Benchmark for β-Zn2V2O7 (C2/m)

Volume: measured: 12.71 Å³/atom (diffraction) | calculated: PET-OMat-S (machine-learned potential) 13.06 Å³/atom; DFT-PBEsol 12.02 Å³/atom; SevenNet-0 (machine-learned potential) 12.65 Å³/atom; DFT (LDA) 11.62 Å³/atom; r2SCAN+rVV10 11.94 Å³/atom; DFT-HSE06 12.6 Å³/atom; MACE-MPA-0+D3(BJ) (machine-learned potential) 12.47 Å³/atom; DFT-r2SCAN 12.11 Å³/atom; r2SCAN+U 12.09 Å³/atom; SevenNet-l3i5 (machine-learned potential) 12.68 Å³/atom; PET-OMAD-S (machine-learned potential) 11.97 Å³/atom; the RPA on the volume (on r2SCAN's orbitals) 12.3 Å³/atom; DFT-PBE 13.05 Å³/atom; PET-MAD-S 1.6 (machine-learned potential) 12.08 Å³/atom